compound  symmetry  case  experiment  theory  remark  result
brookite TiO₂  Pbca, No. 61  under uniaxial strain of +3% in the [010] direction, other dimensions fixed  unstrained TiO2 (anatase, I41/amd): hole mass = 0.8 m_e  GFN1-xTB (tight binding)  -  directional harmonic mean hole mass ⟨1/m_h*⟩⁻¹ 2.286 m0; elastic strain energy 6.340 meV per atom; σ (uniaxial, tension positive) 6.915 GPa
In₈Se₇S  Pm, No. 6  -  -  r2SCAN+D4  doubtful: it includes the strain energy of another functional's geometry  heat of formation -0.68 eV/atom
Ag₆PAs  P6̄m2, No. 187  -  -  GGA-PBE  -  a 4.601 Å; cell parameter along the c axis 8.182 Å; volumetric mass density 8.336 g/cm^3; average nearest-neighbor distance ⟨d_NN⟩ 2.646 Å
WMoO₆  P4/nmm, No. 129  under biaxial strain of +0.5% in the (001) plane  -  SevenNet-l3i5 (machine-learned potential)  -  mean atomic volume 14.7 Å3/atom
NbMoS₃Se  P3m1, No. 156  -  -  GGA-PBE  doubtful: it includes the strain energy of another functional's geometry  heat of formation -0.90 eV/atom
RuNi  R3̄m, No. 166  -  -  PBE+SOC  -  density of states within about 0.2 eV of the Fermi energy 1.398 states/eV per atom; mean Fermi speed 3.484 10⁵ m/s
MoReS4  -  sheet, +0.8% biaxial strain in its plane  -  CHGNet 0.3.0 (machine-learned potential)  -  frequency of the lowest Γ-point optical mode (negative values denote imaginary frequencies) 121.0 cm⁻¹
Ba₂ZrTiO₆  P4/mmm, No. 123  -  -  GGA-PBEsol  -  a 4.095 Å; cell parameter along the c axis 8.120 Å; volumetric mass density 6.217 g/cm^3; average nearest-neighbor distance ⟨d_NN⟩ 2.168 Å; shortest O nearest-neighbour distance 1.934 Å; first-shell O bond distance (max.) 2.126 Å
α-Ti  P6₃/mmc, No. 194  +1.5% [11̄00] uniaxial strain  -  revPBE  without LO-TO splitting  top zone-centre optical mode 174 cm⁻¹
GeSi₁₄C  P3m1, No. 156  +0.8% [112̄0] uniaxial strain  -  r²SCAN  -  density of states within about 0.4 eV of the Fermi energy 0.057 states/eV per atom
K4FeO3  C2/m  -  -  PBE+U  -  highest spin magnetic moment among all atomic sites 3.690 μB
Na₂AuScF₆  Fm3̄m, No. 225  -  -  HSEsol  -  theoretical lowest direct bandgap 2.866 eV
ZB InP  -  -  highest zone-centre phonon = 306.9 cm⁻¹ (zinc blende (B3), confocal micro-Raman)  GGA-PBE  without LO-TO splitting  top zone-centre optical mode 285 cm⁻¹
cubic Cs₂ZrI₆  -  under biaxial strain of -0.8% in the (001) plane  -  GGA-PBEsol  -  volumetric mass density 4.894 g/cm^3; average nearest-neighbor distance ⟨d_NN⟩ 3.110 Å; shortest I nearest-neighbour distance 2.842 Å; first-shell I bond distance (max.) 2.850 Å; out-of-plane strain ε_⊥ for the (001) orientation 0.797 %
MoSnSi  P3₂12, No. 153  -  -  r2SCAN+D3(BJ)  -  mean atomic volume 16.2 Å3/atom
Nb₂AsP  P6̄m2, No. 187  -  -  GGA-PBEsol  -  frequency of the lowest Γ-point optical mode (negative values denote imaginary frequencies) 210.0 cm⁻¹